PBE+D3 run on perovskite gadolinium scandium oxide finished: calculated band gap = 3.4 eV
r²SCAN run on eulytine-type bismuth orthogermanate finished: bulk modulus K = 58 GPa
revTPSS run on fluorite thorium(IV) oxide finished: cell parameter a = 5.595 Å; vs measured: a = 5.59 Å (cubic)
PBE0 run on dwornikite (NiSO4·H2O) finished: cell parameter a = 6.744 Å, lattice constant b = 7.749 Å, unit-cell parameter c = 7.451 Å, β angle = 116.21 deg; vs measured: a = 6.829, b = 7.605, c = 7.463 Å (monoclinic kieserite type (alpha), single crystal, 293 K, C2/c setting, single-crystal XRD, on the paper's own axes)
BLYP run on MnNi (P4/mmm, #123) finished: formation energy = -0.2 eV/atom
r2SCAN with independent particles and G0W0's gap, at long wavelengths run on CuN3 (I41/a), on the r2SCAN structure finished: refractive index anisotropy (Δn) = 1.07
r2SCAN+D3 run on NaCaB5O6(OH)6·5H2O (P-1, #2) finished: formation energy = -1.8 eV/atom
PBE0 run on molybdenum(V) fluoride (C2/m, #12) (remark: it relaxed far from the starting structure) finished: volume = 19 Å³/atom; vs measured: volume 14.65 Å³/atom (diffraction)